DFT results

| formula | symmetry | system | theory | remark | result | experiment |
|---|---|---|---|---|---|---|
| Ca2 Ir1 O6 Ru1 | C2/m, no. 12 | - | vdW-DF-cx | doubtful | enthalpy of formation -2.03 eV/atom | - |
| Fe1 H6 Na1 Rb2 | P-3m1, no. 164 | - | DFT (PBEsol) | - | crystallographic density Dx 2.534 g/cm3; avg. NN distance rNN 1.915 Å; cell length a 5.913 Å; c lattice constant 5.538 Å; mean distance d_avg of the 6 nearest atoms from the Fe site 1.607 Å | - |
| CsNbS3 | Amm2 | - | TASK | - | computed min. direct gap 2.164 eV | - |
| Cu7 Ni1 | I4/mmm, no. 139 | - | GFN1-xTB (tight binding) | - | bulk modulus B0 74 GPa | - |
| Ag1 Ta1 | P4/nmm, no. 129 | - | r2SCAN meta-GGA | - | average DOS within approximately ±0.2 eV of the Fermi level 0.772 states/eV per atom; average vF 4.355 10⁵ m/s | - |
| ordered ZnS0.5Se0.5 | Cm, no. 8 | uniaxial [100] strain of -1% | DFT (PBEsol) | - | hole conductivity effective mass (directional harmonic mean) 0.331 m_0; E_strained − E_unstrained 0.602 meV atom⁻¹; applied uniaxial stress (σ > 0 for tension) -0.846 GPa | - |
| Ni2Cu2Sn3 | Amm2 | - | PET-OMat-S (machine-learned potential) | - | mean atomic volume 17.3 Å³/atom | - |
| 4H-Ge | P63/mmc, no. 194 | shear strain of +1.5% between the [11-20] and [1-100] directions | r²SCANh | - | strong optical absorption onset E_onset at 10 μm⁻¹ 2.159 eV; extinction coefficient at 589 nm 0.408; refractive index at 193 nm 1.295; extinction coefficient at 193 nm 2.968 | unstrained Ge (Fd-3m): refractive index = 4.02 (infrared range) |
| VPtGa | Cmcm | - | DFT (PBEsol) | - | cell length a 4.329 Å; lattice constant b 7.536 Å; c lattice constant 5.239 Å; crystallographic density Dx 12.27 g/cm3; avg. NN distance rNN 2.543 Å; minimum distance from Pt to its nearest neighbors 2.504 Å | - |
| ordered ZnSe0.125Te0.875 | Pmm2, no. 25 | - | LAK | - | effective mass of electrons 0.15 m_0 | - |
| Gd2BiO2 | I4/mmm | +4.5% shear strain between [001] and [100] | r2SCAN meta-GGA | - | net spin moment 2.80 Bohr magnetons per atom | - |
| F3 Ni1 | Pm-3m, no. 221 | - | r2SCAN meta-GGA | doubtful | DOS spin polarization near EF 75.30 %; largest single-site spin moment (m_max) 1.075 μB | - |
| CuCr4AlSe8 | F-43m | -1% uniaxial strain along [110] | HSE06 hybrid DFT | - | net spin moment 0.86 Bohr magnetons per atom | - |
| C6H16I2N2Pd | C2/c, no. 15 | - | HSE06 hybrid DFT | - | computed min. direct gap 2.677 eV; hole conductivity effective mass (directional harmonic mean) 2.095 m_0 | - |
| Fe1 Ir2 Nb1 | P4/mmm, no. 123 | - | HSE06 hybrid DFT | doubtful | mean atomic volume 14.6 Å³/atom | - |
| Ag1 Sc1 Se2 | P-3m1, no. 164 | - | mBJ | - | effective mass of electrons 0.67 m_0 | - |
| MgPb3SnTe5 | R3m | - | HSE06 hybrid DFT | - | computed min. direct gap 0.979 eV | - |
| L12 Cu3Al | - | - | rMS-RPBEl | - | average DOS within approximately ±0.4 eV of the Fermi level 0.298 states/eV per atom | - |
| C4H7I2NS2 | Cc, no. 9 | - | HISS | - | computed min. direct gap 3.654 eV; hole conductivity effective mass (directional harmonic mean) 3.463 m_0 | - |
| CaCuOSe | P4/nmm | - | DFT (PBEsol) | - | mean atomic volume 19.3 Å³/atom | - |
| S2 W1 | Pa-3, no. 205 | - | vdW-DF2 | - | computed Eg 0.00 eV | S2 W1 (2H, P63/mmc): band gap = 1.3 eV (indirect) |
| ordered In0.625Ga0.375S | Pm, no. 6 | - | evGW@r²SCAN | - | computed min. direct gap 2.566 eV | - |
| Se1 Sn3 Te2 | P-3m1, no. 164 | - | DFT (PBEsol) | - | mean atomic volume 29.4 Å³/atom | - |
| Pt1 Sn4 | Ccce, no. 68 | uniaxial [100] strain of +1% | r2SCAN meta-GGA | doubtful: the k-mesh, or the interpolation on it, may be too coarse | cell length a 6.526 Å; lattice constant b 11.43 Å; c lattice constant 6.444 Å | Pt1 Sn4 (orthorhombic Pt1 Sn4, Ccce): a = 6.418, b = 11.366, c = 6.384 Å (Ccce setting, diffraction refinement, on the paper's own axes) |